DFT results

[r2SCAN meta-GGA] monoclinic BiBa2SbO6: cell volume per atom = 15.7 Å³ per atom; vs lab value: volume 15.54 Å³/atom (diffraction)
[DFT (PBEsol)] tetragonal GaMn2W in P4/mmm: softest optical mode frequency at q = 0 (negative if unstable) = 117.5 cm-1
[BEEF-vdW] TiTa2Se4 in C2/m, (110) surface, 13.1 Å film (remark: doubtful: it includes the strain energy of another functional's geometry): γ_surf = 0.87 J m-2
[r²SCAN+D3(BJ)] monoclinic Ge2VF8 in C2/m, neutral lithium at an interstitial site, supercell size: 33 atoms: maximum displacement of a host atom from its unrelaxed position = 0.876 Å
[DFT (PBEsol)] tetragonal Ga2Ru2Sc in P4/mbm: mean density of states in a window of roughly ±0.2 eV centred on E_F = 0.371 states/eV per atom
[r²SCAN+rVV10] FeIr2 in C2/m (remark: not the ground state): magnetic moment per atom = 1.11 μ_B/atom
[r2SCAN meta-GGA] monoclinic InFe4Hf3 in C2/m: mean density of states in a window of roughly ±0.4 eV centred on E_F = 0.908 states/eV per atom
[EAM (force field)] hexagonal CoFe7 in P-6m2, (11-20) surface, t_film = 6.1 Å: γ_surf = 1.71 J m-2
[SG4] HfTiTe4 in P2/m, In substituting for Hf, 1 in 4 (remark: doubtful: it includes the strain energy of another functional's geometry): ΔE_sub = 2.53 eV
[PET-OMat-S (machine-learned potential)] tetragonal NbScSi in P4/nmm, (001) surface, t_film = 14.6 Å: γ_surf = 0.90 J m-2
[r2SCAN meta-GGA] Ni2PtCo2, (001) thin film, ~8 Å slab cut parallel to the {110} planes of the tetragonal parent structure: computed electronic band gap = 0.00 eV
[DFT (PBEsol)] Ca3AlO in Pm-3m, Fe substituting for Al, 25% Fe (remark: doubtful: the run may have ended in a false, metastable or unconverged electronic or spin state): mean density of states in a window of roughly ±0.4 eV centred on E_F = 0.738 states/eV per atom, spin polarization near E_F = -35.20 %, net spin magnetization integrated over the cell = 1.573 Bohr magnetons, largest local spin magnetic moment μ_spin = 2.548 Bohr magnetons
[SOGGA] tetragonal Rh2LaSiP in I4mm: mean density of states in a window of roughly ±0.4 eV centred on E_F = 0.502 states/eV per atom
[HSE06 hybrid DFT] tetragonal SnY5Se4 in I4/m, (100) surface, t_film = 9.2 Å (remark: doubtful): mean density of states in a window of roughly ±0.2 eV centred on E_F = 0.316 states/eV per atom
[HSE06 hybrid DFT] Al3InO4 in Amm2: hole effective mass m_h* harmonically averaged over directions = 0.914 m_e
[r²SCAN+D3(BJ)-ATM+SOC] tetragonal Mg3Sr4 in I4/mmm, (101) surface, t_film = 8.1 Å: vacuum work function = 2.56 eV
[r²SCAN+D4] ordered Sb2Se1.5Te1.5, neutral tellurium vacancy (site 1 of 3) in a sheet, supercell size: 20 atoms (remark: doubtful): ionization potential (IP) = 5.14 eV
[DFT (PBEsol)] tetragonal BaO in P42/mnm: elastic constant C11 = 38.71 GPa, elastic constant C12 = 43.48 GPa, elastic constant C13 = 53.72 GPa, elastic constant C33 = 86.24 GPa, elastic constant C44 = 12.89 GPa
[r2SCAN meta-GGA] orthorhombic Al2AgPd6 in Fmmm: mean density of states in a window of roughly ±0.4 eV centred on E_F = 0.336 states/eV per atom, Hill-averaged shear modulus G_H = 45.68 GPa, Young's modulus (Voigt–Reuss–Hill average) = 125.4 GPa, Voigt-Reuss-Hill Poisson ratio ν_VRH = 0.372, longitudinal sound speed in the polycrystalline material = 4.745 km/s, transverse wave speed c_T in a polycrystalline solid = 2.140 km/s
[HSE06 hybrid DFT] TiMo3Se4Te4 in P3m1, S substituting for Se (site 2 of 4), 1 in 12: computed HOMO-LUMO energy gap ΔE_HL = 0.029 eV
[HSE06 hybrid DFT] TaVWSi6 in Fmm2, (100) surface, 9.1 Å film: vacuum work function = 4.09 eV
[rVV10] trigonal PtSn2TaSe8 in P3m1: elastic constant C33 = 37.66 GPa, elastic constant C44 = 11.24 GPa, Voigt-Reuss-Hill Poisson ratio ν_VRH = 0.278
[DFT (PBEsol)] orthorhombic AuIrLa3 in Cmcm, neutral hydrogen at an interstitial site, supercell size: 30 atoms: mean density of states in a window of roughly ±0.4 eV centred on E_F = 0.904 states/eV per atom
[r2SCAN meta-GGA] orthorhombic ordered Sn1.5Ge1.5N4 in Imm2: hole effective mass m_h* harmonically averaged over directions = 0.776 m_e, Hill-averaged shear modulus G_H = 124.9 GPa, Young's modulus (Voigt–Reuss–Hill average) = 311.8 GPa, Voigt-Reuss-Hill Poisson ratio ν_VRH = 0.248, Vickers hardness (empirical model) = 18.86 GPa, longitudinal sound speed in the polycrystalline material = 7.284 km/s